crystal  space group  case  method  remark  K0 [GPa]  experiment
Sr2TiMnO6  P4/mmm  -  CHGNet 0.3.0 (machine-learned potential)  not the ground state  135  -
ordered Ba0.5Sr0.5HfO3  Cmmm, orthorhombic  -  DFT (PBE)  -  150  -
LiScF4 (lithium scandium tetrafluoride)  R-3m, rhombohedral  -  DFT (PBE)  -  70  -
1T-hafnium diselenide  -  -  PBE+D3(BJ)  -  37  -
HfNb3C2N2  P-6m2, hexagonal  -  MACE-MPA-0 (machine-learned potential)  -  300  -
CdSnSeTe  Pmm2, orthorhombic  -  PBE+D3(BJ)  -  37  -
ordered Cd0.25Hg0.75Te  P-43m, cubic  -  AM05  -  39  -
GaB3N2P2  P3m1, trigonal  -  GFN1-xTB (tight binding)  -  169  -
titanium niobium vanadium oxide (Ti2NbVO8)  Pmmm, orthorhombic  -  PET-OMat-S (machine-learned potential)  -  208  -
LiAsI4  C2/m, monoclinic  -  PBEsol+D3  -  22  -
magnesium mercury zinc sulfide (Mg3Hg2ZnS6)  P3m1, trigonal  -  DFT (PBE)  -  55  -
Ba2PSbO6  Fm-3m  -  DFT (PBEsol)  -  153  -
Ag7Mg intermetallic  P-6m2, hexagonal  -  PET-OMat-S (machine-learned potential)  -  84  -
Al3As2Sb  I-4m2, tetragonal  -  DFT (r2SCAN)  -  69  -
RuAl (ruthenium aluminide)  Pm-3m, cubic  lattice fixed to that of NiAl  DFT (LDA)  -  389  unstrained RuAl (Pm-3m): bulk modulus = 208 GPa (polycrystal, experimental column of Table 8)
KO3Cl phase II  R3m  -  DFT (LDA)  -  28  -
sodium gallium telluride (NaGaTe2)  I4/mcm, tetragonal  lattice fixed to that of NaInTe2  DFT (PBEsol)  -  17  -
SrGdCu10 intermetallic  P6/mmm, hexagonal  -  SevenNet-0 (machine-learned potential)  -  96  -
Hg3SSeTe  Imm2, orthorhombic  -  Stillinger-Weber (force field)  -  51  -
NbTi3Si2Ge2  Pmmm, orthorhombic  -  MACE-MPA-0 (machine-learned potential)  -  135  -
ordered AlP0.25As0.75  Amm2, orthorhombic  -  PBEsol+D3(BJ)  -  80  -
Pb2ScVO6  Amm2  -  DFT (PBEsol)  -  84  -
SiSn  P-3m1  -  DFT (PBE)  -  50  -
B2 NiSi  Pm-3m  -  BLYP  -  158  NiSi (Pnma): bulk modulus = 165 GPa (powder, 300 K, synchrotron X-ray diffraction in a diamond anvil cell)
WRu2  P-3m1  -  PET-OMat-S (machine-learned potential)  -  275  -
palladium platinum nickel silicide (Pd3PtNiSi5)  P4mm, tetragonal  -  PET-OMat-S (machine-learned potential)  -  168  -
HgCdS2  P3m1  -  rev-vdW-DF2  -  54  -
hexagonal close-packed lanthanum  -  initial structure: hcp  DFT (r2SCAN)  -  25  La (hexagonal, P63/mmc): bulk modulus = 28 GPa
BaSnRu2O6  P4/mmm  -  SevenNet-l3i5 (machine-learned potential)  -  168  -
Li4BaN2  I41/amd  -  MACE-MPA-0 (machine-learned potential)  -  45  -
Ga2AlAsSb2  P3m1, trigonal  -  DFT (r2SCAN)  -  60  -
palladium chromium nickel oxide (Pd2CrNiO4)  P2/m, monoclinic  -  SevenNet-0 (machine-learned potential)  -  112  -